Calculated properties

monoclinic sodium actinium bismuth selenide Na₂AcBiSe₄ (space group P2/m), neutral selenium vacancy (V(Se)) (next to 1 Ac, 2 Bi and 3 Na), 32-atom cell, from the pure elements
functional: HSE06 hybrid DFT
remark: doubtful: it includes the strain energy of another functional's geometry
ΔE_f: 2.6 eV

LaPd2Ge (space group Pnma), Cu substituting for Pd, 1 in 16
functional: HSE06 hybrid DFT
density of states within about 0.4 eV of the Fermi energy: 0.323 states/eV per atom

kesterite-type copper zinc tin sulphide, beryllium substituting for tin (Be(Sn)), 1 in 4
functional: GGA-PBEsol
remark: doubtful: the moment doesn't fit the electron count, so bands are partly filled on this k-mesh
M_tot per cell: 0.545 μB
largest local spin magnetic moment μ_spin: 0.056 μB

tetragonal palladium aluminum germanide Pd₇AlGe₂ (space group I4/mmm)
functional: PET-MAD-S 1.6 (machine-learned potential)
Voigt–Reuss–Hill shear modulus: 59.35 GPa
Hill Young's modulus E_H: 157.6 GPa
elastic stiffness coefficient c11: 221.6 GPa
elastic stiffness coefficient c12: 115.2 GPa
elastic stiffness coefficient c13: 122.7 GPa
elastic stiffness coefficient c33: 204.1 GPa

rhombohedral Zn₄HgS₂Te₃(112̄0) (space group R3m), 4.1 Å film
functional: PET-MAD-S 1.6 (machine-learned potential)
surface formation energy: 0.2 J/m^2

cubic intermetallic ZrNiCuAl (space group F4̄3m), silver substituting for copper (Ag(Cu)), 1 in 8
functional: HISS
density of states within about 0.4 eV of the Fermi energy: 0.298 states/eV per atom

monoclinic silver cadmium bismuth oxide Ag₃Cd₂BiO₆(010) (space group C2/m), 15.2 Å film
functional: HSE06 hybrid DFT
remark: doubtful: this k-mesh is coarse for a metal
E_vac − E_CBM: 4.8 eV

rutile-type molybdenum(IV) oxide
functional: PET-MAD-S 1.6 (machine-learned potential)
volume per atom: 11 Å³/atom
measured: volume 11.02 Å³/atom (diffraction)

tetragonal intermetallic LaPt₃Sn (space group P4mm), neutral lanthanum self-interstitial (Laᵢ), 30-atom cell
functional: r2SCAN meta-GGA
largest host-atom relaxation distance: 1.809 Å

GeAsSe, ultrathin sheet
functional: HISS
E_vac − E_CBM: 3.8 eV

marcasite-type NiSe2 (space group Pnnm)
functional: DFT-LDA
density of states within about 0.4 eV of the Fermi energy: 0.642 states/eV per atom

rhombohedral Al₃GaP₃Sb (space group R3m), arsenic substituting for phosphorus (As(P)), 8.33% As
functional: r2SCAN meta-GGA
calculated largest eigenvalue gap in the neighborhood of the Fermi level: 0.895 eV
calculated highest occupied to lowest unoccupied eigenvalue gap: 0.895 eV

orthorhombic intermetallic Ba₃Sr₃Mg₂ (space group Immm)
functional: HISS
calculated band-gap energy: 0.0 eV

NbRuCo, (11-20) film, about 8 Å thick, with Cu for the outermost Co
functional: rev-vdW-DF2
work function φ: 5.1 eV

CaPd4P2 (space group P42/mnm)
functional: r2SCAN meta-GGA
a-axis length: 7.793 Å
c: 3.701 Å
theoretical density: 7.797 g/cm3
average nearest-neighbour interatomic distance: 2.518 Å
minimum distance between any two atoms: 2.437 Å

Zr3MoVRuSi3 (space group Pm)
functional: r2SCAN meta-GGA
volume per atom: 16 Å³/atom

intermetallic RhAu₄, slab model of the (101) surface, about 10 Å thick ({531} on the underlying cubic axes), with Pt for the outermost Au
functional: r2SCAN meta-GGA
remark: doubtful
density of states within about 0.2 eV of the Fermi energy: 0.919 states/eV per atom

orthorhombic intermetallic Rh₅Sn(010) (space group Cmmm), 5.8 Å film
functional: DFT-LDA
density of states within about 0.2 eV of the Fermi energy: 1.572 states/eV per atom

monoclinic SnGe₂Si₉ (space group Cm)
functional: r2SCAN meta-GGA
a-axis length: 17.19 Å
cell parameter along the b axis: 3.936 Å
c: 7.874 Å

GaAl3P3As (space group P3m1), (11-20) surface, 5.8 Å film
functional: HSE06 hybrid DFT
ionization potential: 6.1 eV

cubic intermetallic VWMoRu (space group F4̄3m), neutral tungsten vacancy (Vac(W)), 32-atom cell, from the pure elements
functional: r2SCAN meta-GGA
ΔE_f: 1.5 eV

tetragonal intermetallic HfPd₉Bi₂ (space group P4/mmm), neutral palladium vacancy (V(Pd)) (site 4 of 4), 24-atom cell
functional: optPBE-vdW
density of states within about 0.4 eV of the Fermi energy: 0.502 states/eV per atom

tetragonal intermetallic BaCa(101) (space group P4/nmm), 8.3 Å film
functional: GGA-PBEsol
surface formation energy: 0.5 J/m^2

orthorhombic intermetallic ZrRuIn (space group Cmcm)
functional: PET-OMat-S (machine-learned potential)
Voigt–Reuss–Hill shear modulus: 47.31 GPa
Hill Young's modulus E_H: 123.2 GPa
Voigt-Reuss-Hill Poisson ratio ν_VRH: 0.302
polycrystalline P-wave velocity: 4.348 km/s
aggregate shear-wave velocity V_S: 2.317 km/s
elastic Debye temperature θ_D: 287.4 K